First-principles data

## trigonal WSSe (P-3m1)
LDA results
V/N: 18.6 Å³/atom

## rhombohedral cadmium zinc tin oxide CdZnSn$_{2}$O$_{6}$ (R3), +0.5% biaxial strain in the (0001) plane
SevenNet-0 (machine-learned potential) results
V/N: 12.8 Å³/atom

## cubic ordered Sc$_{0.25}$In$_{0.75}$N (Pm-3m)
PET-OMAD-S (machine-learned potential) results
V/N: 12.3 Å³/atom

## wurtzite aluminum antimonide
PW91 results
V/N: 29.9 Å³/atom
experimental value: AlSb (F-43m): volume 28.86 Å³/atom (diffraction)

## orthorhombic intermetallic Ta$_{2}$W$_{3}$ (Fmmm), -2% uniaxial strain along [100]
EAM (force field) results
V/N: 16.5 Å³/atom

## cubic intermetallic MnCo$_{3}$ (Pm-3m)
PBEsol results
V/N: 10.1 Å³/atom

## monoclinic TaNbSb$_{2}$O$_{10}$ (Pm), +2.4% biaxial strain in the (001) plane
PBEsol results
V/N: 14.1 Å³/atom

## tetragonal strontium hafnium niobium oxide Sr$_{3}$HfNb$_{2}$O$_{9}$ (P4/mmm)
r²SCAN results
V/N: 13.4 Å³/atom

## ReO3-type tungsten trioxide, -1.5% biaxial strain in the (001) plane
PBE results
V/N: 13.6 Å³/atom
experimental value: unstrained WO3 (P21/c): volume 13.24 Å³/atom (diffraction)

## rhombohedral ordered GaTe$_{0.5}$Se$_{0.5}$ (R3m)
LDA results
V/N: 26.2 Å³/atom

## KLiSnN2 (P-4m2), +1% biaxial strain in the (100) plane
r²SCAN results
V/N: 17.4 Å³/atom

## FeF3 (Pm-3m)
PET-OMat-S (machine-learned potential) results
V/N: 14.9 Å³/atom
experimental value: FeF3 (R-3c): volume 12.98 Å³/atom (diffraction)

## rhombohedral CdZnSeTe (R3m), +2.4% biaxial strain in the (10-10) plane
MACE-MPA-0 (machine-learned potential) results
V/N: 30.8 Å³/atom

## cubic lanthanum titanium trioxide (Pm-3m)
r²SCAN results
V/N: 12.2 Å³/atom
experimental value: volume 12.05 Å³/atom (diffraction)

## orthorhombic mercury thiogallate (Ama2)
SevenNet-l3i5 (machine-learned potential) results
V/N: 23.8 Å³/atom
experimental value: HgGa2S4 (I-4): volume 22.21 Å³/atom (diffraction)

## monoclinic ordered Ge$_{0.25}$Si$_{0.75}$ (C2), -1.5% biaxial strain in the (001) plane
GFN1-xTB (tight binding) results
V/N: 23.3 Å³/atom